DFT results

Formula; Space group; Case; experiment; Theory; Remark; Result
cubic rhenium(VI) oxide; -; at 20 GPa; -; PBE; -; "density of electronic states g(E) within roughly 0.2 eV on either side of the Fermi level 0.198 states/eV per atom; average v_F 9.388 10⁵ m/s"
cubic ZrW3N4; Pm-3m; in the ZrTi3N4 lattice; -; PBE; doubtful; density of electronic states g(E) within roughly 0.2 eV on either side of the Fermi level 0.518 states/eV per atom
hcp elemental cadmium; -; -; -; WC; -; "density of electronic states g(E) within roughly 0.2 eV on either side of the Fermi level 0.225 states/eV per atom; average v_F 14.10 10⁵ m/s"
full-Heusler HfNi2Sn; Fm-3m; -; -; LDA; -; "density of electronic states g(E) within roughly 0.2 eV on either side of the Fermi level 0.506 states/eV per atom; average v_F 4.155 10⁵ m/s"
beta′-MgAg; -; -; C11 = 85.35 GPa (beta', single crystal, 200 K), C12 = 56.35 GPa (beta', single crystal, 300 K); optB88-vdW; -; "density of electronic states g(E) within roughly 0.2 eV on either side of the Fermi level 0.289 states/eV per atom; average v_F 12.90 10⁵ m/s; Voigt–Reuss–Hill shear modulus 28.30 GPa; Young's modulus (Voigt–Reuss–Hill average) 74.53 GPa; second-order elastic constant C11 84.43 GPa; second-order elastic constant C12 59.54 GPa"
AuIn2; Fm-3m; +0.5% uniaxial strain along [001]; -; PBE; -; "density of electronic states g(E) within roughly 0.2 eV on either side of the Fermi level 0.351 states/eV per atom; average v_F 11.64 10⁵ m/s; total energy per atom referenced to zero strain 0.003 meV atom⁻¹; σ (uniaxial, tension positive) 0.183 GPa"
L12 LuAl3; -; -; -; revPBE; -; density of electronic states g(E) within roughly 0.2 eV on either side of the Fermi level 0.312 states/eV per atom
white tin (elemental tin); -; at 4.5 GPa; -; LDA+SOC; -; "density of electronic states g(E) within roughly 0.2 eV on either side of the Fermi level 0.427 states/eV per atom; average v_F 13.11 10⁵ m/s"
cubic SrLi; Pm-3m; -; -; PBE+SOC; -; "density of electronic states g(E) within roughly 0.2 eV on either side of the Fermi level 0.959 states/eV per atom; average v_F 5.092 10⁵ m/s"
cubic Ti4CN3; Pm-3m; -; -; PBE; -; density of electronic states g(E) within roughly 0.2 eV on either side of the Fermi level 0.385 states/eV per atom
trigonal AlNi; P-3m1; -; -; PBEsol; -; "density of electronic states g(E) within roughly 0.2 eV on either side of the Fermi level 0.664 states/eV per atom; average v_F 3.852 10⁵ m/s"
trigonal AuCu2In; P-3m1; -; -; AM05; doubtful; "density of electronic states g(E) within roughly 0.2 eV on either side of the Fermi level 0.377 states/eV per atom; average v_F 7.482 10⁵ m/s"
trigonal TaW2; P-3m1; -; -; r2SCAN; -; "density of electronic states g(E) within roughly 0.2 eV on either side of the Fermi level 0.427 states/eV per atom; average v_F 7.433 10⁵ m/s"
cubic LuNi2Sn; Fm-3m; in the LiNi2Sn lattice; -; PBEsol; -; "density of electronic states g(E) within roughly 0.2 eV on either side of the Fermi level 0.566 states/eV per atom; average v_F 3.868 10⁵ m/s; max. atomic spin moment m_s 0.000 μB"
hexagonal NbPt; P63/mmc; -; -; PW91; -; "density of electronic states g(E) within roughly 0.2 eV on either side of the Fermi level 1.038 states/eV per atom; average v_F 3.345 10⁵ m/s"
Al (aluminium); -; -; plasma energy = 15 eV, product of resistivity and mean free path = 7.6 10⁻¹⁶ Ω m² (single crystal, by Fuchs' model, residual resistivity against thickness); PBE; -; "density of electronic states g(E) within roughly 0.2 eV on either side of the Fermi level 0.395 states/eV per atom; average v_F 15.06 10⁵ m/s; direction-averaged ω_p 12.47 eV; directionally averaged resistivity–mean free path product 5.003 10⁻¹⁶ Ω m²"
L12 LuPt3; Pm-3m; -; -; r2SCAN; -; "density of electronic states g(E) within roughly 0.2 eV on either side of the Fermi level 0.649 states/eV per atom; average v_F 4.169 10⁵ m/s; direction-averaged ω_p 5.013 eV; directionally averaged resistivity–mean free path product 10.06 10⁻¹⁶ Ω m²"
NaCl-type lutetium monosulfide; -; -; -; PBEsol; -; "density of electronic states g(E) within roughly 0.2 eV on either side of the Fermi level 0.406 states/eV per atom; average v_F 9.551 10⁵ m/s; direction-averaged ω_p 7.430 eV; directionally averaged resistivity–mean free path product 9.086 10⁻¹⁶ Ω m²"
alpha-calcium metal; -; at 1 GPa; -; PBEsol; -; "density of electronic states g(E) within roughly 0.2 eV on either side of the Fermi level 1.204 states/eV per atom; average v_F 3.280 10⁵ m/s; direction-averaged ω_p 3.811 eV; directionally averaged resistivity–mean free path product 11.84 10⁻¹⁶ Ω m²"
tetragonal AgAl3; I4/mmm; -; -; PW91+SOC; -; "density of electronic states g(E) within roughly 0.2 eV on either side of the Fermi level 0.329 states/eV per atom; average v_F 13.38 10⁵ m/s"
hexagonal W2VN3; P-6m2; in the Nb2VN3 lattice; -; r2SCAN; -; density of electronic states g(E) within roughly 0.2 eV on either side of the Fermi level 0.526 states/eV per atom
TiMoC; I41md; -; -; PBE; -; density of electronic states g(E) within roughly 0.2 eV on either side of the Fermi level 0.677 states/eV per atom
AlB2-type tantalum diboride; -; (11-20) plane strained biaxially by -3%; -; PBE; -; "density of electronic states g(E) within roughly 0.2 eV on either side of the Fermi level 0.312 states/eV per atom; average v_F 9.029 10⁵ m/s; total energy per atom referenced to zero strain 34.18 meV atom⁻¹; average in-plane normal stress (+ tensile, − compressive) -21.25 GPa"
trigonal Ti2MoCN2; P3m1; -; -; LDA; -; density of electronic states g(E) within roughly 0.2 eV on either side of the Fermi level 0.466 states/eV per atom
trigonal CuIr; P-3m1; in the RuIr lattice; -; LDA (VWN); -; "density of electronic states g(E) within roughly 0.2 eV on either side of the Fermi level 0.901 states/eV per atom; average v_F 3.958 10⁵ m/s"
trigonal HfTa2C3; P-3m1; -; -; PBE; -; density of electronic states g(E) within roughly 0.2 eV on either side of the Fermi level 0.260 states/eV per atom
cubic CuNi2Si; Fm-3m; -; -; r2SCAN; -; "density of electronic states g(E) within roughly 0.2 eV on either side of the Fermi level 0.494 states/eV per atom; average v_F 6.348 10⁵ m/s"
RhSe2; P42/mnm; -; -; PBE; -; density of electronic states g(E) within roughly 0.2 eV on either side of the Fermi level 1.159 states/eV per atom
cubic TaW3; Pm-3m; in the TaCo3 lattice; -; optB86b-vdW; -; "density of electronic states g(E) within roughly 0.2 eV on either side of the Fermi level 0.898 states/eV per atom; average v_F 5.295 10⁵ m/s"
monoclinic Ga2Se3 (gallium sesquiselenide); C2/m; -; -; optB88-vdW; -; density of electronic states g(E) within roughly 0.2 eV on either side of the Fermi level 0.112 states/eV per atom
cubic LiNi2Sn; Fm-3m; -; -; WC; -; "density of electronic states g(E) within roughly 0.2 eV on either side of the Fermi level 0.609 states/eV per atom; average v_F 5.345 10⁵ m/s"
hexagonal tungsten mononitride; P-6m2; -; -; r2SCAN; -; "density of electronic states g(E) within roughly 0.2 eV on either side of the Fermi level 0.486 states/eV per atom; average v_F 7.371 10⁵ m/s"